Ti3NbN4 (space group P4/mmm) by WC -> calculated bandgap 0.00 eV
PbTiO3 (space group No. 221), at the lattice parameters of PbHfO3 by PBEsol -> calculated bandgap 1.65 eV
ZrTiS4 (space group No. 11) by HSE06 -> calculated bandgap 1.34 eV
SnTi3C2Ge2 (space group No. 156) by LDA -> calculated bandgap 0.00 eV
Ga2PAs (space group Cm), -1% biaxial strain in the (100) plane by PBEsol -> calculated bandgap 1.10 eV; vs experiment: unstrained Ga2PAs (alloy, F-43m): band gap = 2.0 eV (300 K)
BN, isolated sheet, under an in-plane biaxial strain of +1% by LDA -> calculated bandgap 4.53 eV
alpha-quartz SiO2 (space group No. 154), +2% isotropic strain within the (0001) plane by GW (G0W0 from PBE) -> calculated bandgap 8.73 eV; vs experiment: unstrained SiO2 (α-quartz, P3121): band gap = 8.9 eV
zinc-blende BP (space group F-43m) by GW (G0W0 from PBE) -> calculated bandgap 1.95 eV; vs experiment: band gap = 2.0 eV (300 K)
InCuO (space group No. 15) by RPBE -> calculated bandgap 0.00 eV
GaAlO3 (space group No. 148) by LDA -> calculated bandgap 4.23 eV; vs experiment: GaAlO3 (alloy, R-3c): band gap = 6.45 eV (film, XPS energy-loss onset)
chlorargyrite (AgCl), uniaxial strain ∥ [001]: +1.6%, transverse dimensions constant by B3PW91 -> calculated bandgap 2.21 eV; vs experiment: unstrained AgCl (rock-salt, Fm-3m): band gap = 3.2 eV (300 K, indirect)
Ga2TeSe (space group P-6m2), -3% uniaxial strain along [1-100] by r²SCAN+rVV10 -> calculated bandgap 0.71 eV; vs experiment: GaTe0.5Se0.5 (alloy, monoclinic, C2/m): band gap = 1.8 eV (nanostructure, photoluminescence)
Sb2OS2, isolated sheet, uniaxial ΔL/L0 = +4.8% along the in-plane direction orthogonal to a shortest lattice vector by HSE06 -> calculated bandgap 2.82 eV
hexagonal Laves phase HfFe2, pressurized to 15 GPa by PBE -> calculated bandgap 0.00 eV
Ru6Ge2Si (space group No. 174) by PBE -> calculated bandgap 0.00 eV
GeSi3 (space group No. 12), uniaxial strain ∥ [100]: +1.5%, transverse dimensions constant by PBE -> calculated bandgap 0.47 eV
fluoroperovskite CsCaF3 by HSE06 -> calculated bandgap 9.22 eV
Zr2FeNi3 (space group No. 166) by optB86b-vdW -> calculated bandgap 0.00 eV
PdFe2 (space group No. 12) by PBE (remark: not the ground state) -> calculated bandgap 0.00 eV
rutile MgF2 by LDA -> calculated bandgap 7.06 eV; vs experiment: band gap = 12.0 eV
In2NP (space group No. 156), -0.8% isotropic strain within the (10-10) plane by r2SCAN -> calculated bandgap 0.00 eV
KYBiTaO6 (space group P4mm) by LDA -> calculated bandgap 1.40 eV
In2SbAs (space group No. 115), +2% isotropic strain within the (001) plane by PBEsol -> calculated bandgap 0.00 eV; vs experiment: InAs0.50Sb0.50 (alloy, zinc blende, F-43m): band gap = 0.11 eV (film, 5 K, magneto-infrared transmission)
BaPbSn2O6 (space group No. 38) by WC -> calculated bandgap 0.96 eV
Ga3Al4As7 (space group No. 160), R3m chemical order, 29% hetero-pairs by PBE -> calculated bandgap 0.78 eV
AlP (space group F-43m), on the lattice of AlAs by optB88-vdW -> calculated bandgap 2.04 eV; vs experiment: unstrained AlP (F-43m): band gap = 2.52 eV
Ge5Si3 (space group No. 156), pressurized to 4 GPa by GW (G0W0 from PBEsol) -> calculated bandgap 0.57 eV
body-centered tetragonal ZnO by GW (G0W0 from PBE) -> calculated bandgap 1.75 eV; vs experiment: ZnO (hexagonal): band gap = 3.3 eV (298 K, direct, approximate)
W2S3Se, isolated sheet, under an in-plane biaxial strain of +0.75% by PBEsol -> calculated bandgap 1.76 eV
Sc3InN4 (space group No. 15) by PBEsol0 -> calculated bandgap 2.82 eV
α-PbF2 (space group No. 62) by HSE06 -> calculated bandgap 5.60 eV; vs experiment: PbF2 (Fm-3m): band gap = 5.84 eV (298 K, reflectance)
HfZrS4 (space group No. 164) by GW (G0W0 from PBE) -> calculated bandgap 1.55 eV